Calculated properties

- BiSbSSe2 in C2/m, #12: r2SCAN+rVV10 formation enthalpy -0.36 eV per atom
- VZrCN in R-3m, #166: PBEsol formation enthalpy -1.06 eV per atom
- Ca2Co3Au in R-3m: r²SCAN formation enthalpy -0.10 eV per atom
- Ca8SnGeP2 in I4/mmm, #139: MACE-MPA-0 (machine-learned potential) formation enthalpy -0.75 eV per atom
- CoIr3Ge4 in Pm, #6: LDA (remark: doubtful: it includes the strain energy of another functional's geometry) formation enthalpy -0.25 eV per atom
- YBiO2F2 in P-4m2, #115: SevenNet-0 (machine-learned potential) formation enthalpy -2.77 eV per atom
- Cu5SnSi in P4/mmm: LDA formation enthalpy 0.00 eV per atom
- KCdSbBr3Cl3 in P1, #1: SCAN+rVV10 (remark: doubtful: it includes the strain energy of another functional's geometry) formation enthalpy -1.32 eV per atom
- HgPbS in Pmn21: r²SCAN formation enthalpy -0.37 eV per atom
- TaGeSb in P4/nmm: PBEsol formation enthalpy -0.26 eV per atom
- TiRu in Cmmm, #65: r2SCAN+rVV10 formation enthalpy -0.44 eV per atom; vs measured: TiRu (Pm-3m): formation enthalpy -154 kJ/mol (calorimetry)
- BaCu2HfS4 in I222: PET-OMAD-S (machine-learned potential) formation enthalpy -1.15 eV per atom
- Li3LuAs2 in P-3m1, #164: optB88-vdW formation enthalpy -1.04 eV per atom
- CuAuSn in I4/mmm: AM05 formation enthalpy -0.13 eV per atom
- RbSbF6 in R-3: SevenNet-l3i5 (machine-learned potential) (remark: doubtful: it relaxed to a cell whose proportions differ from the given one's by over 8%) formation enthalpy -2.63 eV per atom
- BaTiPb2O6 in P4mm, #99: PBEsol formation enthalpy -2.05 eV per atom